Calculated properties

DFT (PBEsol) run on ordered In0.2Ga0.8As0.2Sb0.8 (space group No. 160) finished: min. optical phonon freq. at Γ (imag. as negative) = 28.27 1/cm
MVS run on chromium tetraboride (space group No. 71), -1.6% uniaxial strain along [100] finished: calculated band-gap energy = 0.00 eV
DFT (PBEsol) run on ordered MgSi0.5Ge0.5O3 (space group No. 12) finished: mean high-frequency relative permittivity = 3.715, isotropically averaged refractive index n(λ → ∞) = 1.927
HSE12s run on PtLaGe3 (space group No. 107), +1.5% uniaxial strain along [001] finished: calculated band-gap energy = 0.00 eV
PBEsol+D3(BJ) run on zinc-blende indium(III) nitride, -4.5% biaxial strain in the (110) plane (remark: without LO-TO splitting) finished: top zone-centre optical mode = 517 1/cm [experiment: InN (F-43m): highest zone-centre phonon = 457 cm⁻¹ (film, Raman scattering)]
HSE06 hybrid DFT run on NbCa2N3 (space group No. 15) finished: calculated smallest direct gap = 2.597 eV
WC run on Zr2YN3 (space group No. 139), +0.5% biaxial strain in the (001) plane finished: volume = 12.7 Å³/atom
r2SCAN meta-GGA run on antiperovskite AlTi3N finished: lattice parameter a = 4.112 angstrom, density ρ = 4.410 g/cm^3, mean distance to the closest neighbouring atom = 2.226 angstrom, mean Al–neighbor distance (12 nearest neighbors) = 2.907 angstrom [experiment: a = 4.11 Å (cubic antiperovskite)]
rVV10 run on YZnSbS (space group R-3m) finished: min. optical phonon freq. at Γ (imag. as negative) = 29.60 1/cm
DD-r2SCANH run on Al6PAs5 (space group No. 21) finished: calculated band-gap energy = 2.22 eV
PET-OMat-S+D3(BJ) (machine-learned potential) run on Ca2SrSe3 (space group No. 164) (remark: without LO-TO splitting) finished: top zone-centre optical mode = 253 1/cm
PET-OMat-S (machine-learned potential) run on Ru2O5 (space group C2/m) finished: min. optical phonon freq. at Γ (imag. as negative) = 159.1 1/cm
OFR2 run on BaAs2 (space group C2/c) finished: E_form = -0.86 eV per atom
r2SCAN meta-GGA run on Al2B2N2SbAs (space group No. 8) finished: average of the 3 shortest interatomic distances from the Al site = 1.975 angstrom
DFT (PBEsol) run on ZnRhMg (space group No. 107) finished: electrical resistivity at 300 K = 10.2 μΩ-cm
DSH run on IrRbTe2 (space group No. 194), on the lattice of CsIrTe2 finished: calculated band-gap energy = 1.58 eV
DFT (PBEsol) run on AlRh2W (space group No. 123) finished: K0 = 262 GPa
mBEEF run on HfZr2N (space group No. 71) finished: volume = 17.8 Å³/atom
r2SCAN meta-GGA run on CuNi2Ru (space group No. 187), -1.5% uniaxial strain along [1-100] finished: electrical resistivity at 300 K = 9.6 μΩ-cm
DFT (PBEsol) run on ZrRh (space group Pnma) finished: electron-phonon interaction constant lambda = 0.289, conduction-electron mean free path at 300 K = 7.051 nm
DFT-LDA run on indium(I) chloride (space group No. 194) finished: volume = 36.1 Å³/atom [experiment: InCl (P213): volume = 29.56 Å³/atom (diffraction)]
HSE06+D3(BJ) run on ZrTiPtSe6 (space group P3m1) finished: volume = 21.3 Å³/atom
PET-MAD-S 1.6 (machine-learned potential) run on Au5LaF8 (space group No. 119), on the lattice of LaAg5F8 finished: min. optical phonon freq. at Γ (imag. as negative) = -130.7 1/cm
r2SCAN+rVV10 run on ZrWGeS6 (space group P3m1) finished: volume = 20.0 Å³/atom
WC run on Ca3NSb (space group P63/mmc) finished: electron effective mass = 0.43 m_e
DFT-LDA run on ordered Hg0.25Zn0.75S0.75Se0.25 (space group No. 160) finished: electron effective mass = 0.10 m_e
DFT (PBEsol) run on Sr3Ca3Pt3Ag2Au (space group C2), +1.2% biaxial strain in the (100) plane (remark: without LO-TO splitting) finished: top zone-centre optical mode = 179 1/cm
HSE06 hybrid DFT run on CdPb3SeTe3 (space group No. 38) finished: volume = 33.5 Å³/atom
MACE-MPA-0 (machine-learned potential) run on ordered Al0.25In0.75N (space group No. 215) finished: E_form = -0.30 eV per atom
DFT (PBEsol) run on fluorite-type cobalt disilicide, +2% biaxial strain in the (001) plane finished: density of electronic states g(E) within roughly 0.2 eV on either side of the Fermi level = 0.353 states/eV per atom, average vF = 7.249 10⁵ m/s, ħω_p (directional average) = 6.332 eV, in-plane Drude plasma frequency = 6.437 eV, Drude plasma energy ħω_p along the c axis = 6.116 eV, bulk resistivity × MFP, directional mean = 9.367 10⁻¹⁶ Ω m² [experiment: unstrained CoSi2 (Fm-3m): plasma energy = 5.8 eV (optical)]
r2SCAN+D3(BJ)-ATM run on InGa4As5 (space group Imm2) finished: electron effective mass = 0.04 m_e
HSE06 hybrid DFT run on molybdenum diphosphide (space group No. 12), on the lattice of NbP2 (remark: without LO-TO splitting) finished: top zone-centre optical mode = 406 1/cm